1. tetragonal CoSn2 in I4/mcm, #140, (001)-plane biaxial strain: -1.5%: PET-OMat-S (machine-learned potential) cell volume per atom 18.2 Å3/atom; vs measured: unstrained CoSn2 (I4/mcm): volume = 18.42 Å³/atom (diffraction)
2. monoclinic ordered CGe0.5Si0.5 in C2/m, #12: r2SCAN cell volume per atom 12.0 Å3/atom